Task: estimate the r²SCAN result for TiPd₈Sb₂ [Immm, no. 71].
Answer: V/N 16.5 Å³/atom

Q: What does r²SCAN give for Zr3Rh2Pd [Cmmm]?
A: The V/N is 17.9 Å³/atom.

Q: What does r²SCAN give for YPdGa₃ [I4̄m2, no. 119]?
A: The V/N is 18.2 Å³/atom.

Q: What does r²SCAN give for Ti₂Fe₂Co₂InAl [P4̄m2, no. 115]?
A: The V/N is 13.4 Å³/atom.

Task: estimate the r²SCAN result for ScRu2Si2 [I4/mmm].
Answer: V/N 15.7 Å³/atom

Q: What does r²SCAN give for Mn₅P [Cmmm, no. 65]?
A: The V/N is 13.3 Å³/atom.

Q: What does r²SCAN give for La₄AlSi [R3m, no. 160]?
A: The V/N is 31.1 Å³/atom.

Q: What does r²SCAN+rVV10 give for C3H6Cl4N3O2P3 [Cmc21]?
A: The V/N is 14.2 Å³/atom.
Measurements on it find a volume of 15.17 Å³/atom (293 K, diffraction).

Q: What does r²SCAN+rVV10 give for CeAm₂Po₃ [Immm, no. 71]?
A: The V/N is 35.6 Å³/atom.

Task: estimate the r²SCAN+U result for CaCo2(P2O7)2 [P1].
Answer: V/N 11.8 Å³/atom

Task: estimate the r²SCAN result for Mn5Co [Cmmm].
Answer: V/N 13.6 Å³/atom

Q: What does r²SCAN give for RbH₃As₄O₁₂ [P1, no. 1]?
A: The V/N is 12.7 Å³/atom.

Task: estimate the r²SCAN result for Fe5Pt6Ga [Immm].
Answer: V/N 14.1 Å³/atom

Task: estimate the r²SCAN result for SrCu₃Zn₂ [Cmcm, no. 63].
Answer: V/N 17.4 Å³/atom

Q: What does r²SCAN+rVV10 give for CsBa₂LaBr₈ [Pmmm, no. 47]?
A: The V/N is 37.6 Å³/atom.

Q: What does r²SCAN give for PrAg2Si2 [I4/mmm]?
A: The V/N is 19.3 Å³/atom.
In experiments on it, the volume is 19.15 Å³/atom (diffraction).

Q: What does r²SCAN give for LaRh3P [I4mm]?
A: The V/N is 17.3 Å³/atom.

Q: What does r²SCAN give for MgPd3B [C2]?
A: The V/N is 13.9 Å³/atom.

Task: estimate the r²SCAN result for ScHfZr₁₄ [Amm2, no. 38].
Answer: V/N 23.3 Å³/atom

Task: estimate the r²SCAN result for Ta₆PdAu [Pm3̄, no. 200].
Answer: V/N 17.5 Å³/atom

Q: What does r²SCAN give for La2Ir3PtSn4 [P-4m2]?
A: The V/N is 22.1 Å³/atom.

Q: What does r²SCAN+U give for Tl₂NpI₂Cl₄ [I4/mmm, no. 139]?
A: The V/N is 35.1 Å³/atom.

Task: estimate the r²SCAN+rVV10 result for Nb3Te2Se4 [P3m1].
Answer: V/N 24.9 Å³/atom

Q: What does r²SCAN give for Pd8Pt2Sb [C2/m]?
A: The V/N is 15.4 Å³/atom.